First-principles data

CuTlO2 in P6_3/mmc, no. 194, at p = 12 GPa | PBE | calculated band-gap energy: 0.00 eV
NbRuAgAl in F-43m | r²SCAN+rVV10 | calculated band-gap energy: 0.00 eV
zinc-blende BeSe, ε_[111] = -1.2%, uniaxial | HSE06 | calculated band-gap energy: 3.38 eV [measured: unstrained BeSe (F-43m): band gap = 4.0 eV]
Mg2SSe in P3m1, at 2 GPa | GW (G0W0@PBE) | calculated band-gap energy: 4.36 eV
scheelite-type AgTcO4, ε_[001] = +2%, uniaxial | HSE06 | calculated band-gap energy: 2.71 eV
HgMg3S3Se in P3m1, no. 156 | HSE06 | calculated band-gap energy: 2.18 eV
cubic perovskite NaTaO3, at p = 16 GPa | LDA+SOC | calculated band-gap energy: 2.27 eV [measured: NaTaO3 (perovskite) at ambient pressure: band gap = 4.0 eV (approximate value)]
Si2GeO6 in C222 | HSE06@PBE | calculated band-gap energy: 6.57 eV
Zr3TiO6Se2 in Pm, no. 6, at p = 12 GPa | HSE06 | calculated band-gap energy: 1.94 eV
SiIn in I-4m2, at 2 GPa | PBE | calculated band-gap energy: 0.00 eV
anatase-type ZrO2 in I41/amd | HSEsol | calculated band-gap energy: 5.54 eV [measured: ZrO2 (phase not stated): band gap = 5.6 eV (nominal reported gap)]
CdHgSe2 in P-4m2, no. 115, with the lattice vectors of CdHgS2 | PW91 | calculated band-gap energy: 0.00 eV
Pb2Hg2SeSTe2 in Pmm2, no. 25 | mBJ | calculated band-gap energy: 0.64 eV
MnPS3 in C2/m | PBE | calculated band-gap energy: 1.01 eV [measured: band gap = 3.0 eV]
NaCl-type SrTe, (111) in-plane biaxial strain of -3.6% | GW (G0W0@PBE) | calculated band-gap energy: 2.43 eV [measured: unstrained SrTe (Fm-3m): smallest direct gap = 3.6 eV (optical spectroscopy)]
NaMoSO in R3m, no. 160, (0001) in-plane biaxial strain of +1% | r²SCAN+D3(BJ)-ATM | calculated band-gap energy: 0.00 eV
PbSnO2, two-dimensional crystal, +3.2% equibiaxial in-plane strain | PBE0@PBE | calculated band-gap energy: 3.78 eV
SrNbO3 in Imma, no. 74 | PBEsol | calculated band-gap energy: 0.00 eV
Sr3HfZr2O9 in P4/mmm, no. 123 | PBEsol | calculated band-gap energy: 3.36 eV
Ba3In2O6 in I4/mmm, no. 139, (100) in-plane biaxial strain of -2.4% | r2SCAN | calculated band-gap energy: 1.45 eV [measured: unstrained Ba3In2O6 (tetragonal, I4/mmm): band gap = 2.8 eV (powder)]
orthorhombic BaI2 in Pnma | HSE06@PBE | calculated band-gap energy: 4.40 eV
TlGeI3 in R3m, +1.6% uniaxial strain along [0001] | GLLB-SC | calculated band-gap energy: 1.69 eV
WHfS4 in Cmmm, no. 65 | LDA | calculated band-gap energy: 0.00 eV
WMoS2Se2 in Pm, no. 6, +3% biaxial strain in (001), no Poisson relaxation | PBE0@PBE | calculated band-gap energy: 1.56 eV [measured: WMoS2Se2 (alloy, P63/mmc): optical gap = 1.74 eV (nanostructure, UV-Vis absorbance)]
NaLuO2 in I41/amd | HSE06@PBE | calculated band-gap energy: 5.88 eV
SnGe2Se2Te in P3m1, no. 156, ε_[11-20] = +1.5%, uniaxial | r2SCAN | calculated band-gap energy: 0.39 eV
CdZnTe2 in P-4m2, no. 115 | LDA | calculated band-gap energy: 0.87 eV
GaScAl2O6 in Pmma, no. 51, Pmma-type order, 33% pairs of dissimilar atoms | HSEsol | calculated band-gap energy: 4.32 eV
ZnSiN2 in R3m, no. 160 | r2SCAN | calculated band-gap energy: 0.96 eV
In5P3As2 in I-4m2, no. 119 | rVV10 (remark: doubtful: the gap is so narrow that the bands may be crossed or inverted) | calculated band-gap energy: 0.09 eV [measured: In5P3As2 (alloy, F-43m): band gap = 0.93 eV (film, 4 K, photoluminescence)]
In2GaAlAs4 in Pm, no. 6, (100) in-plane biaxial strain of +3% | PBEsol | calculated band-gap energy: 0.00 eV
KLiTa2O6 in R3, no. 146 | PBEsol | calculated band-gap energy: 2.82 eV